| Formula | Space group | Case | Method | Remark | Volume per atom [Å³/atom] | measured |
|---|---|---|---|---|---|---|
| COS | R3m | at 6 GPa | r2SCAN+D3(BJ) | - | 15.2 | - |
| Ta3W3Mo2 | Immm | +2.4% uniaxial strain along [001] | PET-OMat-S (machine-learned potential) | - | 16.9 | - |
| Ag2AlBO4 | I-4 | - | DFT (PBEsol) | - | 10.8 | - |
| Lu3HfN4 | Cmmm | - | DFT (PBEsol) | - | 12.5 | - |
| La4OsRhFe2Si8 | Cm | +1% biaxial strain in the (001) plane | optPBE-vdW | - | 19.2 | - |
| CClN | I4mm | at 3 GPa | PET-OMat-S+D3(BJ) (machine-learned potential) | - | 18.4 | CClN (Pmmn) at ambient pressure: volume 21.63 Å³/atom (diffraction) |
| NbMoW5 | Cm | - | DFT (PBEsol) | doubtful: it relaxed to a cell whose proportions differ from the given one's by over 8% | 15.9 | - |
| V3PtN | Pm-3m | - | MACE-MPA-0 (machine-learned potential) | - | 12.1 | - |
| MgCd2Sn2Se5 | R3m | ordering with R3m symmetry, 30% of pairs unlike | DFT (PBEsol) | - | 23.5 | - |
| B2 RhAl | - | biaxially strained by -2% in the (110) plane | r2SCAN meta-GGA | - | 12.9 | - |
| ZrNbZn6 | Amm2 | - | DFT (PBEsol) | - | 15.3 | - |
| SnGe5 | Cm | at 2 GPa | PET-MAD-S 1.6 (machine-learned potential) | - | 24.2 | - |
| CrAg3Te4 | P-43m | - | MACE-MPA-0 (machine-learned potential) | - | 35.8 | - |
| rock-salt ZnO | Fm-3m | - | DFT-LDA | - | 9.3 | ZnO (P63mc): volume 11.90 Å³/atom (293 K, diffraction) |
| Hf6PtSn | R-3 | - | DFT (PBEsol) | - | 19.8 | - |
| Bi2CN2O2 | P-3m1 | -1.2% biaxial strain in the (10-10) plane | DFT (PBEsol) | - | 15.3 | - |
| hexagonal Gd2O3 | P-3m1 | +1.5% biaxial strain in the (10-10) plane | rigid-ion Morse (force field) | - | 14.9 | unstrained Gd2O3 (Ia-3): volume 15.70 Å³/atom (diffraction) |
| Fe2CoPd3Ni2 | R3m | at 3 GPa | r2SCAN meta-GGA | - | 12.6 | - |
| Li4UO5 | I4/m | - | SOGGA11 | - | 9.3 | - |
| CSe2 | Pbcn | at 3 GPa | rVV10 | - | 23.5 | - |
| TiCr2Pd9 | P4/mmm | - | DFT (PBEsol) | - | 14.3 | - |
| Ba2SrTi3O9 | Cm | - | SevenNet-l3i5 (machine-learned potential) | - | 13.1 | - |
| Ta3NbMo4 | P4/mmm | - | PET-OMat-S (machine-learned potential) | - | 16.9 | - |
| HfPd7 | Fm-3m | at 6 GPa | PET-OMat-S (machine-learned potential) | - | 15.2 | - |
| MgAgInSe2S | P1 | ordering with P1 symmetry, 50% of pairs unlike | DFT (PBEsol) | - | 25.7 | - |
| RuGa2 | P4/mmm | - | r2SCAN+SOC | - | 16.7 | - |
| In5Ga3Sb4As4 | R3m | - | PET-MAD-S 1.6 (machine-learned potential) | - | 29.5 | - |
| Cr4AgZnO8 | F-43m | - | r2SCAN+rVV10 | - | 10.7 | - |
| Tl2NbO3F | I4mm | -1.5% uniaxial deformation along [100] | r2SCAN meta-GGA | - | 16.9 | - |
| Pt2Ni3B2 | C2/m | - | DFT (PBEsol) | - | 10.3 | - |
| C7H4BrNO | P21 | at 1 GPa | rVV10 | - | 10.7 | C7H4BrNO (P21) at ambient pressure: volume 11.71 Å³/atom (100 K, diffraction) |
| Fe3Al2Sn | P-3m1 | - | PET-OMat-S (machine-learned potential) | - | 13.0 | - |